| Crystal | Symmetry | Case | Method | Calculated E$_g$^dir [eV] | experiment |
|---|---|---|---|---|---|
| MgHg$_3$S$_2$Se$_2$ | P3m1 | - | PBE0 | 1.218 | - |
| ellisite (Tl$_3$AsS$_3$) | - | 2 GPa | rSCAN | 1.039 | - |
| InGa$_5$P$_3$As$_3$ | P3m1 | 3 GPa | r2SCAN | 1.305 | - |
| K$_5$AgTe$_3$ | P$\bar{6}$2m | - | r2SCANh | 2.104 | - |
| PbCd2F6 | I4/mmm | +1.5% biaxial strain in the (001) plane | PBEsol | 3.101 | - |
| cubic SrTiO3 | Pm-3m | - | GW (G0W0@LDA) | 3.674 | smallest direct gap 3.75 eV (perovskite, ellipsometry) |
| K$_2$NaScF$_6$ | P4/mmm | (110) biaxial strain, ε = +0.8% | LDA | 4.827 | - |
| BaGaBO3H2 | P63/m | on the lattice of BaGaBO3F2 | HSE06@PBE | 5.218 | - |
| Cu4CdZnSn2S8 | P-42m | +0.5% biaxial strain in the (001) plane | HSE06 | 1.103 | - |
| Sb$_2$S$_3$ | C2/m | uniaxially strained by -4.5% along [100] | PBE0@PBE | 1.936 | unstrained Sb2S3 (Pnma): smallest direct gap 1.72 eV (single crystal, optical absorption) |
| LiF | - | (001) biaxial strain, ε = +0.5% | PBE | 8.851 | unstrained LiF (Fm-3m): band gap 13.7 eV (single crystal, direct) |
| Mo$_2$SSe$_3$ | P3m1 | (0001) plane strained biaxially by +2%, remaining dimensions unchanged | HSE06@PBE | 1.468 | - |
| LiScF4 | R-3m | - | vdW-DF2 | 5.604 | - |
| SnSi2O6 | C222 | - | GLLB-SC | 6.397 | - |
| CdHgBr$_2$I$_2$ | P$\bar{4}$m2 | (001) biaxial strain, ε = +3% | r2SCAN+D3(BJ) | 1.588 | - |
| c-ZrO$_2$ | - | - | LDA | 3.656 | ZrO2 (monoclinic, P21/c): smallest direct gap 5.3 eV (electron energy loss spectroscopy) |